{"compound": "B1 aluminium nitride", "method": "DFT (r2SCAN)", "computed widest DOS gap near the Fermi level EF [eV]": 5.442, "computed gap between the highest occupied and lowest unoccupied levels [eV]": 5.442, "measured": "AlN (P63mc): band gap 6.1 eV"}
{"compound": "Cd2SeTe", "space_group": "P3m1", "system": "neutral Se-on-Te antisite, 36-atom cell", "method": "PBE0@PBE", "computed widest DOS gap near the Fermi level EF [eV]": 1.814, "computed gap between the highest occupied and lowest unoccupied levels [eV]": 1.814}
{"compound": "BiS3Sb", "system": "nanosheet", "method": "HSEsol", "computed widest DOS gap near the Fermi level EF [eV]": 1.341, "computed gap between the highest occupied and lowest unoccupied levels [eV]": 1.341}
{"compound": "rhombohedral copper chromium disulfide (CuCrS2)", "space_group": "R3m, rhombohedral", "system": "Ni_Cr defect, 1 out of 7", "method": "DFT-PBEsol", "remark": "doubtful", "computed widest DOS gap near the Fermi level EF [eV]": 0.261, "computed gap between the highest occupied and lowest unoccupied levels [eV]": 0.000, "measured": "CuCrS2 (R3m): band gap 0.83 eV (nanostructure, UV-vis-NIR absorption)"}
{"compound": "monoclinic MgO8W2Zn", "space_group": "P2, monoclinic", "method": "DFT-PBE", "computed widest DOS gap near the Fermi level EF [eV]": 3.126, "computed gap between the highest occupied and lowest unoccupied levels [eV]": 3.126}
{"compound": "trigonal Hf2S3Se3Zr", "space_group": "P3m1, trigonal", "method": "r2SCAN+rVV10", "computed widest DOS gap near the Fermi level EF [eV]": 0.916, "computed gap between the highest occupied and lowest unoccupied levels [eV]": 0.916}
{"compound": "NaMgBO3", "space_group": "C2/c", "system": "Si substituting for B, 1 in 6", "method": "HSE06@PBE", "remark": "doubtful", "computed widest DOS gap near the Fermi level EF [eV]": 2.285}
{"compound": "spinel Al2HgS4", "system": "Co_Al defect, 6.25% Co-doped", "method": "r2SCAN0", "computed widest DOS gap near the Fermi level EF [eV]": 3.333, "computed gap between the highest occupied and lowest unoccupied levels [eV]": 3.333}
{"compound": "trigonal ordered Mg0.5Zn0.5O", "space_group": "P3m1, trigonal", "method": "hybrid DFT (HSE06)", "computed widest DOS gap near the Fermi level EF [eV]": 3.364, "computed gap between the highest occupied and lowest unoccupied levels [eV]": 3.364, "measured": "Mg0.5Zn0.5O (alloy): band gap 4.5 eV (film)"}
{"compound": "hexagonal MgTe4Y2", "space_group": "P-6m2, hexagonal", "method": "PBE0", "computed widest DOS gap near the Fermi level EF [eV]": 2.521, "computed gap between the highest occupied and lowest unoccupied levels [eV]": 2.521}
{"compound": "trigonal lanthanum yttriate (LaYO3)", "space_group": "P3m1, trigonal", "method": "DFT (LDA)", "computed widest DOS gap near the Fermi level EF [eV]": 3.979, "computed gap between the highest occupied and lowest unoccupied levels [eV]": 3.979}
{"compound": "SiGe", "space_group": "Cm", "system": "neutral Cu interstitial, 30-atom cell", "method": "LAK", "computed widest DOS gap near the Fermi level EF [eV]": 0.757, "computed gap between the highest occupied and lowest unoccupied levels [eV]": 0.000, "measured": "Si0.5Ge0.5 (alloy, amorphous): optical gap 1.43 eV (film, hydrogenated a-Si,Ge:H, about 50 at.% Ge, magnetron sputtered, Tauc plot)"}
{"compound": "CaPbTi2O6", "space_group": "P4mm", "method": "hybrid DFT (HSE06)", "computed widest DOS gap near the Fermi level EF [eV]": 3.223, "computed gap between the highest occupied and lowest unoccupied levels [eV]": 3.223}
{"compound": "orthorhombic OP2Si2", "space_group": "Cmc21, orthorhombic", "system": "Cu_i^{0} defect, simulation box of 30 atoms", "method": "optB88-vdW+U", "computed widest DOS gap near the Fermi level EF [eV]": 1.292, "computed gap between the highest occupied and lowest unoccupied levels [eV]": 0.000}
{"compound": "Bi3SbTe6", "system": "sheet", "method": "hybrid DFT (HSE06)", "computed widest DOS gap near the Fermi level EF [eV]": 1.250, "computed gap between the highest occupied and lowest unoccupied levels [eV]": 1.250}
{"compound": "trigonal Ga3InS2Se2", "space_group": "P3m1, trigonal", "method": "DFT (LDA)", "computed widest DOS gap near the Fermi level EF [eV]": 0.758, "computed gap between the highest occupied and lowest unoccupied levels [eV]": 0.758}
{"compound": "MoSSe", "space_group": "P-6m2", "method": "PBE0@PBE", "computed widest DOS gap near the Fermi level EF [eV]": 1.849, "computed gap between the highest occupied and lowest unoccupied levels [eV]": 1.849, "measured": "MoSSe (P3m1): optical gap 1.68 eV (film, 1 layer, photoluminescence)"}
{"compound": "monoclinic Ge2N8SiSn3", "space_group": "Pm, monoclinic", "system": "C_N defect (site 8 of 8), 6.25% C-doped", "method": "DFT-PBEsol", "computed widest DOS gap near the Fermi level EF [eV]": 0.454, "computed gap between the highest occupied and lowest unoccupied levels [eV]": 0.190}
{"compound": "eitelite C2MgNa2O6", "system": "Li_Na defect, 1 out of 8", "method": "vdW-DF-C09", "computed widest DOS gap near the Fermi level EF [eV]": 4.453, "computed gap between the highest occupied and lowest unoccupied levels [eV]": 4.453}
{"compound": "rhombohedral AlNi2SbTi2", "space_group": "R3m, rhombohedral", "method": "B3LYP", "computed widest DOS gap near the Fermi level EF [eV]": 1.404, "computed gap between the highest occupied and lowest unoccupied levels [eV]": 1.404}
{"compound": "cubic magnesium telluride (MgTe)", "space_group": "Fm-3m, cubic", "system": "V_Te^{0} defect, simulation box of 54 atoms", "method": "DFT-PBE", "computed widest DOS gap near the Fermi level EF [eV]": 0.541, "computed gap between the highest occupied and lowest unoccupied levels [eV]": 0.000, "measured": "undoped MgTe (F-43m): band gap 3.5 eV (quoted in the Experimental column of Table 1)"}
{"compound": "monoclinic ordered Hg0.2Zn0.8Te", "space_group": "Cm, monoclinic", "system": "Hg_Zn^{0} defect (site 1 of 4), simulation box of 30 atoms", "method": "PBE0@PBE", "remark": "doubtful", "computed widest DOS gap near the Fermi level EF [eV]": 1.711}
{"compound": "InAl3N4", "space_group": "Pm", "method": "hybrid DFT (HSE06)", "computed widest DOS gap near the Fermi level EF [eV]": 3.212, "computed gap between the highest occupied and lowest unoccupied levels [eV]": 3.212}
{"compound": "α-CsCl", "space_group": "Pm-3m", "system": "Ba substituting for Cs, 25% Ba", "method": "hybrid DFT (HSE06)", "remark": "doubtful: the moment doesn't fit the electron count, so bands are partly filled on this k-mesh", "computed widest DOS gap near the Fermi level EF [eV]": 5.444, "computed gap between the highest occupied and lowest unoccupied levels [eV]": 0.000, "total magnetization of the cell [μ_B]": 0.778, "maximum atom-resolved spin moment [μ_B]": 0.261, "measured": "undoped CsCl (CsCl type, Pm-3m): band gap 8.3 eV (mostly low-temperature values)"}
{"compound": "NaOH", "space_group": "Pbcm", "system": "neutral H vacancy, 24-atom cell", "method": "PBE0@PBE", "remark": "doubtful", "computed widest DOS gap near the Fermi level EF [eV]": 3.119}
{"compound": "2H-tungsten(IV) selenide", "system": "ε_biaxial = +0.5%, strain plane (0001)", "method": "hybrid DFT (HSE06)", "computed widest DOS gap near the Fermi level EF [eV]": 1.544, "computed gap between the highest occupied and lowest unoccupied levels [eV]": 1.544, "measured": "unstrained WSe2 (2H, P63/mmc): band gap 1.2 eV"}
{"compound": "triclinic SeTe11", "space_group": "P1, triclinic", "method": "HSE03", "computed widest DOS gap near the Fermi level EF [eV]": 0.729, "computed gap between the highest occupied and lowest unoccupied levels [eV]": 0.729}
{"compound": "Sn2GeSiO8", "space_group": "Cmmm", "method": "DFT-PBEsol", "computed widest DOS gap near the Fermi level EF [eV]": 1.058, "computed gap between the highest occupied and lowest unoccupied levels [eV]": 1.058}
{"compound": "tetragonal KLiN2Sn", "space_group": "P-4m2, tetragonal", "system": "Bi_Sn defect, 1 out of 6", "method": "vdW-DF-cx", "computed widest DOS gap near the Fermi level EF [eV]": 0.239, "computed gap between the highest occupied and lowest unoccupied levels [eV]": 0.000}
{"compound": "BAl3P2As2", "space_group": "P3m1", "system": "neutral Al-on-As antisite (next to 1 Al and 3 B), 32-atom cell", "method": "hybrid DFT (HSE06)", "remark": "doubtful: the moment doesn't fit the electron count, so bands are partly filled on this k-mesh", "computed widest DOS gap near the Fermi level EF [eV]": 0.303, "computed gap between the highest occupied and lowest unoccupied levels [eV]": 0.000, "total magnetization of the cell [μ_B]": 1, "maximum atom-resolved spin moment [μ_B]": 0.106}
{"compound": "monoclinic BaO8P2Sn", "space_group": "C2/m, monoclinic", "system": "V_O^{0} defect (site 2 of 3), simulation box of 36 atoms", "method": "HSEsol", "computed widest DOS gap near the Fermi level EF [eV]": 4.871, "computed gap between the highest occupied and lowest unoccupied levels [eV]": 4.871, "measured": "undoped BaO8P2Sn (C2/m): optical gap 3.65 eV (UV absorption edge, UV-Vis absorption)"}
{"compound": "TiSnS3Se", "space_group": "P3m1", "system": "neutral S-on-Sn antisite, 24-atom cell", "method": "PBE0", "computed widest DOS gap near the Fermi level EF [eV]": 1.234, "computed gap between the highest occupied and lowest unoccupied levels [eV]": 1.234}